Calculated properties

Compound	Symmetry	Case	Theory	Remark	Result	experiment
spinel Co2GeO4	-	-	r2SCAN	-	lattice constant a 8.273 Å	a = 8.319 Å (cubic normal spinel, powder, x-ray diffraction)
Ta3Sn	Pm-3n	-	r2SCAN	-	lattice constant a 5.293 Å; density 14.81 g/cm³; mean distance to the nearest neighbour 2.725 Å; mean distance from Sn to its 12 nearest neighbours 2.959 Å	a = 5.276 Å (A15)
MnB2	P6/mmm	nitrogen-for-boron substitution (N_B), substitution level 1/16	PBEsol	-	lattice constant a 2.955 Å; lattice constant c 2.961 Å; mean distance from the doped site to its 3 nearest neighbours 1.581 Å; change in volume per atom 0.710 %	-
SnGe6Si	I-4	-	HSE06	-	lattice constant a 5.756 Å; lattice constant c 11.51 Å; density 5.073 g/cm³; mean distance to the nearest neighbour 2.461 Å; mean distance from Ge to its 4 nearest neighbours 2.486 Å	-
Y3ScO6	R-3	-	r2SCAN	-	lattice constant a 9.451 Å; lattice constant c 10.97 Å; density 4.787 g/cm³; mean distance to the nearest neighbour 2.154 Å; mean distance from Y to its 6 nearest neighbours 2.285 Å	-
cubic CaGeO3 perovskite	-	-	HSE06	-	lattice constant a 3.731 Å; density 5.139 g/cm³; mean distance to the nearest neighbour 2.020 Å; mean distance from Ge to its 6 nearest neighbours 1.865 Å	CaGeO3 (perovskite, Pnma): density 5.17 g/cm³
SrSc2O4	Cmcm	lead-for-scandium substitution (Pb_Sc), substitution level 1/12	HSE06	-	lattice constant a 3.205 Å; lattice constant b 10.51 Å; lattice constant c 10.65 Å; mean distance from the doped site to its 6 nearest neighbours 2.322 Å; change in volume per atom 2.204 %	-
MgCd3Se2Te2	Amm2	bismuth-for-selenium substitution (Bi_Se), substitution level 1/8	r2SCAN	-	lattice constant a 4.526 Å; lattice constant b 9.041 Å; lattice constant c 12.49 Å; mean distance from the doped site to its 4 nearest neighbours 2.867 Å; change in volume per atom 1.707 %	-
AuAgIn	P3m1	lead-for-indium substitution (Pb_In) (site 4 of 4), substitution level 1/16	r2SCAN	-	lattice constant a 3.216 Å; lattice constant c 26.61 Å; mean distance from the doped site to its 12 nearest neighbours 3.125 Å; change in volume per atom 1.105 %	-
Rb2LiAlH6	Fm-3m	Ba substituting for Rb, 1 in 8	r2SCAN	-	lattice constant a 8.123 Å; mean distance from the doped site to its 12 nearest neighbours 2.778 Å; change in volume per atom 2.039 %	-
MgAgSn	I4/mmm	-	r2SCAN	-	lattice constant a 3.264 Å; lattice constant c 24.41 Å	-
ZnInGaSe3Te	P1	-	r2SCAN	-	lattice constant a 5.869 Å; lattice constant b 5.874 Å; lattice constant c 6.904 Å	-
InAl2AsSb2	P1	-	r2SCAN	-	lattice constant a 4.333 Å; lattice constant b 7.523 Å; lattice constant c 11.49 Å	-
YSc4AlN6	Pmm2	-	r2SCAN	-	lattice constant a 3.178 Å; lattice constant b 4.552 Å; lattice constant c 9.556 Å	-
SrRuSi3	I4mm	-	r2SCAN	-	lattice constant a 4.226 Å; lattice constant c 10.16 Å	-
KScIn2Br6	R3	-	PBEsol	-	lattice constant a 7.856 Å; lattice constant c 19.50 Å	-
GaAlAsSb	P3m1	bismuth-for-antimony substitution (Bi_Sb) (next to 4 Ga), substitution level 1/9	r2SCAN	-	lattice constant a 4.191 Å; lattice constant c 20.57 Å; mean distance from the doped site to its 4 nearest neighbours 2.673 Å; change in volume per atom 0.633 %	-
Co4Al3Ge	Pmmm	iron-for-cobalt substitution (Fe_Co) (next to 8 Al), substitution level 1/16	r2SCAN	doubtful	lattice constant a 2.853 Å; lattice constant b 4.010 Å; lattice constant c 8.015 Å; mean distance from the doped site to its 8 nearest neighbours 2.448 Å; change in volume per atom 0.144 %	-
YCoIn5	P4/mmm	-	r2SCAN	-	lattice constant a 4.546 Å; lattice constant c 7.450 Å	a = 4.551, c = 7.433 Å
L10 FePt	-	nickel-for-iron substitution (Ni_Fe), substitution level 1/16	PBEsol	-	lattice constant a 2.690 Å; lattice constant c 3.704 Å; mean distance from the doped site to its 12 nearest neighbours 2.662 Å; change in volume per atom -0.216 %	-
Mg4Ta3TiN8	R-3m	-	r2SCAN	-	lattice constant a 6.079 Å; lattice constant c 15.36 Å	-
Mg3Cd2HgTe6	Cm	-	HSE06	-	lattice constant a 17.04 Å; lattice constant b 4.612 Å; lattice constant c 10.96 Å	-
V7Cr	I4/mmm	niobium-for-chromium substitution (Nb_Cr), substitution level 1/4	r2SCAN	-	lattice constant a 4.217 Å; lattice constant c 11.89 Å; mean distance from the doped site to its 8 nearest neighbours 2.644 Å; change in volume per atom 1.731 %	-
hexagonal WSi2	P6222	Br substituting for W, 1 in 9	r2SCAN	-	lattice constant a 4.636 Å; lattice constant c 6.687 Å; mean distance from the doped site to its 10 nearest neighbours 2.801 Å; change in volume per atom 4.082 %	-